Calculated properties

Within LC-ωPBE, MgVO₂ (space group No. 12) (uniaxial [100] strain of +2%, laterally clamped) is found to have a net magnetic moment of 0.00 μB/atom.

NiPt (space group No. 166) (in the RuPt lattice) was studied in r2SCAN meta-GGA, where its net magnetic moment equals 0.57 μB/atom. Experiment gives unstrained Ni0.5Pt0.5 (alloy, Fm-3m) a saturation moment per atom of 0.22 μB (average moment per atom).

Within HSE06 hybrid DFT, Hf₃VCN₃ (space group No. 107) (remark: not the ground state) is found to have a net magnetic moment of 0.29 μB/atom.

Within DFT-LDA, Gd₃RhZn₂ (space group No. 123) is found to have a net magnetic moment of 3.71 μB/atom.

InTi2AlSb4 (space group R3m) was studied in GGA-PBEsol, where its net magnetic moment equals 0.18 μB/atom.

Within DFT-LDA, Ag4Ni (space group C2/m) (remark: doubtful) is found to have a net magnetic moment of 0.00 μB/atom.

Within SCAN, Ti2MnB6 (space group R-3m) is found to have a net magnetic moment of 0.34 μB/atom.

Within N12, PtNi4 (space group I4/m) (-1.5% uniaxial strain along [110]) is found to have a net magnetic moment of 0.54 μB/atom.

BaVO₂ (space group No. 166) was studied in LAK (remark: not the ground state), where its net magnetic moment equals 0.72 μB/atom.

Within TM, Mn6GaSn2Si3 (space group Cmmm) is found to have a net magnetic moment of 0.82 μB/atom.

Within optB86b-vdW, Cu₃Mn (space group No. 166) (remark: not the ground state) is found to have a net magnetic moment of 0.93 μB/atom.

Mn₂RuC₆As₆ (space group No. 162) was studied in r2SCANh, where its net magnetic moment equals 0.67 μB/atom.

Within optB88-vdW, TiCo₃Al₂ (space group No. 123) is found to have a net magnetic moment of 0.13 μB/atom.

Mn₂CoGa (space group No. 216) (+2.4% isotropic strain within the (001) plane) was studied in GGA-PBEsol (remark: doubtful), where its net magnetic moment equals 0.50 μB/atom. Experiment gives unstrained Mn2CoGa (F-43m) a saturation moment per atom of 0.505 μB (polycrystal, SQUID magnetometry at 5 K in 5 T).

Within r2SCAN meta-GGA, CdHgMn2Te4 (space group P3m1) (on the lattice of CdHgZn2Te4) is found to have a net magnetic moment of 1.25 μB/atom.

Co₂NiPt₂Cu (space group No. 139) was studied in GGA-PBEsol, where its net magnetic moment equals 0.82 μB/atom.

Within r2SCAN meta-GGA, CrIr₃ (space group No. 221) (+3% uniaxial deformation along [111]) is found to have a net magnetic moment of 0.34 μB/atom.

HgMn₃STe₃ (space group No. 38) was studied in r2SCAN meta-GGA (remark: not the ground state), where its net magnetic moment equals 1.87 μB/atom.

CsCl-type MnRh was studied in LDA (VWN) (remark: not the ground state), where its net magnetic moment equals 0.00 μB/atom.

Cu3Au-type CrPt₃ was studied in v2-sregTM, where its net magnetic moment equals 0.69 μB/atom. Experiment gives it a net moment of 0.63 μB/atom (from the magnetisation, on an annealed alloy).

spinel MgV₂O₄ (+1% isotropic strain within the (001) plane) was studied in r2SCAN meta-GGA (remark: not the ground state), where its net magnetic moment equals 0.57 μB/atom.

Within r2SCAN meta-GGA, MnCr2Se4 (space group P-1) (-2% biaxial strain in the (001) plane) (remark: doubtful) is found to have a net magnetic moment of 0.00 μB/atom.

MnTe (space group No. 36) (-2.4% isotropic strain within the (100) plane) was studied in DFT-LDA, where its net magnetic moment equals 0.00 μB/atom.

ScZrCoZn (space group No. 99) was studied in optB86b-vdW, where its net magnetic moment equals 0.14 μB/atom.

MgFeNi2C (space group P4/mmm) (-1% uniaxial strain along [100]) was studied in DFT-LDA, where its net magnetic moment equals 0.00 μB/atom.

Ti₄Co₃Cu (space group No. 47) was studied in DFT-LDA, where its net magnetic moment equals 0.00 μB/atom.

Within PBEsol+SOC, Nb₅Fe (space group No. 123) (-0.8% isotropic strain within the (001) plane) is found to have a net magnetic moment of 0.07 μB/atom.

MoCo₂Au₂ (space group No. 164) was studied in HSE06 hybrid DFT, where its net magnetic moment equals 0.82 μB/atom.

Within LAK, VAu (space group No. 129) (in the TiAu lattice) is found to have a net magnetic moment of 0.62 μB/atom.

Within LDA+U, SrVF₆ (space group No. 166) (-1% isotropic strain within the (112̄0) plane) is found to have a net magnetic moment of 0.12 μB/atom.

Within DFT-LDA, SrMnRuAs₂ (space group No. 22) (remark: not the ground state) is found to have a net magnetic moment of 0.00 μB/atom.

Within DFT-LDA, Zr₃Ir₆Fe₂Co (space group No. 12) is found to have a net magnetic moment of 0.29 μB/atom.